Simulation summary

According to HSE06, SnHgAg$_{2}$Te$_{2}$Se$_{2}$ (P1, No. 1) has a computed direct band gap of 0.53 eV and a computed band-gap energy (incl. SOC) of 0.38 eV.

At the HSE06 level, Lu(SeO3)F (P21/c) shows a computed direct band gap of 6.14 eV, a computed band-gap energy (incl. SOC) of 5.92 eV, a theoretical density of 6.72 g/cc and a ΔE vs. competing phases of 34 meV atom⁻¹.

At the HSE06 level, K2MgGeTe4 (I-42m) shows a computed direct band gap of 1.31 eV and a computed band-gap energy (incl. SOC) of 1.08 eV.

At the HSE06 level, NbLi$_{7}$O$_{6}$ (R3, No. 146) shows a computed direct band gap of 5.70 eV, a computed band-gap energy (incl. SOC) of 5.47 eV, a theoretical density of 3.10 g/cc and a ΔE vs. competing phases of 37 meV atom⁻¹.

According to HSE06, SnMnTeO$_{6}$ (P321, No. 150) has a computed direct band gap of 2.43 eV, a theoretical density of 6.13 g/cc and a ΔE vs. competing phases of -12 meV atom⁻¹.

According to HSE06, AlMg$_{2}$AgSe$_{4}$ (Pmn2$_{1}$, No. 31) has a computed direct band gap of 3.05 eV.

At the HSE06 level, VNbO$_{5}$ (Pnma, No. 62) shows a computed direct band gap of 3.31 eV and a computed band-gap energy (incl. SOC) of 3.27 eV.

At the HSE06 level, C$_{18}$F$_{16}$ (P$\bar{1}$, No. 2) shows a computed direct band gap of 3.53 eV.

At the HSE06 level, OsSi$_{2}$ (Cmce, No. 64) shows a computed direct band gap of 1.56 eV and a computed band-gap energy (incl. SOC) of 1.40 eV. Measurements on it find a band gap of 1.4 eV (thermal activation of high-temperature resistivity).

At the HSE06 level, Sc$_{2}$O$_{5}$S (P2$_{1}$/c, No. 14) shows a computed direct band gap of 5.92 eV.

At the HSE06 level, Cu2BeGeTe4 (I-42m) shows a computed direct band gap of 0.34 eV and a computed band-gap energy (incl. SOC) of 0.00 eV.

At the HSE06 level, PbBi2S4 (Pnma) shows a computed direct band gap of 1.74 eV and a computed band-gap energy (incl. SOC) of 1.04 eV.

According to HSE06, Sc2Ge2O7 (P21/c) has a computed direct band gap of 5.81 eV.

According to HSE06, Mg$_{3}$TeSe$_{2}$ (Cc, No. 9) has a computed direct band gap of 3.21 eV and a computed band-gap energy (incl. SOC) of 3.05 eV.

According to HSE06, wurtzite InN (P6$_{3}$mc, No. 186) has a computed direct band gap of 0.67 eV. Measurements on InN (P63mc) find a band gap of 0.7 eV (approximate).

According to HSE06, Zn$_{2}$MgSe$_{3}$ (Imm2, No. 44) has a computed direct band gap of 2.82 eV.

According to HSE06, In$_{3}$YS$_{6}$ (P2$_{1}$/m, No. 11) has a computed direct band gap of 2.19 eV and a computed band-gap energy (incl. SOC) of 1.99 eV.

At the HSE06 level, Mg2NCl (R-3m) shows a computed direct band gap of 3.67 eV, a theoretical density of 2.92 g/cc and a ΔE vs. competing phases of 14 meV atom⁻¹.

According to HSE06, AlPO$_{4}$ (I$\bar{4}$, No. 82) has a computed direct band gap of 7.79 eV.

At the HSE06 level, LaKSiSe$_{4}$ (P2$_{1}$, No. 4) shows a computed direct band gap of 3.21 eV.

At the HSE06 level, SnPbTeSe (R3m, No. 160) shows a computed direct band gap of 0.41 eV and a computed band-gap energy (incl. SOC) of 0.00 eV.

At the HSE06 level, Bi$_{2}$Si$_{2}$O$_{7}$ (P2$_{1}$/c, No. 14) shows a computed direct band gap of 3.96 eV and a computed band-gap energy (incl. SOC) of 3.48 eV.

At the HSE06 level, LiNbO3-type MgTiO3 (R3c) shows a computed direct band gap of 5.39 eV, a theoretical density of 3.94 g/cc and a ΔE vs. competing phases of 24 meV atom⁻¹. In experiments on MgTiO3 (geikielite, R-3), the band gap is 3.7 eV. In experiments on MgTiO3 (geikielite, ilmenite type, R-3), the density is 3.896 g/cm³ (299 K, X-ray diffraction).

According to HSE06, NaGe$_{2}$N$_{3}$ (Cmc2$_{1}$, No. 36) has a computed direct band gap of 4.17 eV, a computed band-gap energy (incl. SOC) of 4.04 eV, a theoretical density of 4.79 g/cc and a ΔE vs. competing phases of -143 meV atom⁻¹.

According to r²SCANh, V$_{2}$In$_{2}$O$_{7}$ (C2/m, No. 12) has a computed direct band gap of 1.65 eV, a theoretical density of 5.07 g/cc and a ΔE vs. competing phases of 27 meV atom⁻¹.

According to HSE06, BiWSbO6 (C2) has a computed direct band gap of 2.51 eV.

At the HSE06 level, olivine ZnTm$_{2}$S$_{4}$ (remark: 4f levels left out) shows a computed direct band gap of 3.37 eV and a computed band-gap energy (incl. SOC) of 3.32 eV. As measured, it has a band gap of 3.6 eV (olivine type).

According to HSE06, kilchoanite (Ca$_{3}$Si$_{2}$O$_{7}$) has a computed direct band gap of 6.48 eV.

According to HSE06, Sc2GeSe4 (Fd-3m) has a computed direct band gap of 1.29 eV and a computed band-gap energy (incl. SOC) of 1.21 eV.

At the HSE06 level, GdYGa2O6 (Pmc21) shows a computed direct band gap of 5.76 eV and a computed band-gap energy (incl. SOC) of 5.76 eV.

At the HSE06+D3 level, CuPt-ordered In$_{0.5}$Ga$_{0.5}$P shows a computed direct band gap of 1.68 eV, a computed band-gap energy (incl. SOC) of 1.64 eV, a theoretical density of 4.61 g/cc and a ΔE vs. competing phases of 40 meV atom⁻¹. As measured, it has a band gap of 1.8 eV (CuPt-ordered, 298 K, spontaneously ordered sample, approximate value) and a band gap of 1.85 eV (CuPt-ordered, 298 K, ordered alloy, smallest gap observed).

According to HSE06, Sn$_{4}$CaSr$_{3}$O$_{12}$ (Pm, No. 6) has a computed direct band gap of 3.81 eV, a computed band-gap energy (incl. SOC) of 3.74 eV, a theoretical density of 6.20 g/cc and a ΔE vs. competing phases of 8 meV atom⁻¹.